{"formula": "Au4B", "sg": "R-3m", "xc": "DFT (PBEsol)", "electronic density of states near the Fermi level (within about 0.2 eV) [states/eV per atom]": 0.338}
{"formula": "Nb2FeS6", "sg": "Cm", "case": "[010] axis strained uniaxially by -1.6%", "xc": "PET-OMat-S+D3(BJ) (machine-learned potential)", "average volume per atom [Å³ per atom]": 17.2}
{"formula": "CuPtCo5", "sg": "I4mm", "xc": "EAM (force field)", "remark": "without LO-TO splitting", "ω_max(Γ) [cm⁻¹]": 301}
{"formula": "NiCu", "sg": "P3m1", "case": "at 8 GPa", "xc": "rSCAN", "total magnetic moment per atom [Bohr magnetons per atom]": 0.27}
{"formula": "BiAlTe", "sg": "Cmc21", "xc": "HSE06 hybrid DFT", "remark": "doubtful: it includes the strain energy of another functional's geometry", "formation enthalpy [eV/atom]": -0.18}
{"formula": "Nb6Ti7", "sg": "R-3m", "xc": "DFT (PBEsol)", "average volume per atom [Å³ per atom]": 17.5}
{"formula": "Au2ScYGe2", "sg": "P3m1", "xc": "RPA@r2SCAN", "formation enthalpy [eV/atom]": -0.80}
{"formula": "CaCoNiSn2", "sg": "I-4m2", "xc": "r2SCAN meta-GGA", "calculated electronic band gap [eV]": 0.00}
{"formula": "PtTaSi", "sg": "Pnma", "case": "+0.75% isotropic strain within the (001) plane", "xc": "r2SCAN meta-GGA", "cell parameter a [angstrom]": 6.482, "cell length b [angstrom]": 3.830, "cell length c [angstrom]": 7.344, "ρ_calc [g/cm3]": 14.72, "⟨d_NN⟩ [angstrom]": 2.468, "shortest bond length from Pt to its first coordination sphere [angstrom]": 2.379, "measured": "PtTaSi (Pnma): a = 6.406, b = 3.805, c = 7.38 Å (powder XRD, on the paper's own axes)"}
{"formula": "PbInAsSe", "sg": "R3m", "xc": "DD-RSH-CAM", "calculated E_g^dir [eV]": 1.363}
{"formula": "Pd4Ni2Co6Fe3", "sg": "P1", "xc": "HSEsol", "total magnetic moment per atom [Bohr magnetons per atom]": 1.64}
{"formula": "Mg4Ir4Ga2SiGe", "sg": "I4mm", "xc": "HSE06 hybrid DFT", "formation enthalpy [eV/atom]": -0.60}
{"formula": "TiPt3Li2", "sg": "Cmmm", "case": "on the lattice of TiPt3Au2", "xc": "HISS+SOC", "electronic density of states near the Fermi level (within about 0.2 eV) [states/eV per atom]": 0.305}
{"formula": "Al4Co5Ti", "sg": "P4/mmm", "xc": "PBEsol+DMFT", "largest paramagnetic-state d-shell local moment at long times [μB]": 0.221, "max. instantaneous d moment [μB]": 1.593, "m*/m_band": 1.449}
{"formula": "Rh2MnIn", "sg": "P4/mmm", "case": "spins parallel", "xc": "AM05", "calculated electronic band gap [eV]": 0.00}
{"formula": "Pt2Cr2TiTa3", "sg": "I4mm", "xc": "PBEsol+DMFT", "largest paramagnetic-state d-shell local moment at long times [μB]": 0.099, "max. instantaneous d moment [μB]": 1.763, "m*/m_band": 1.071}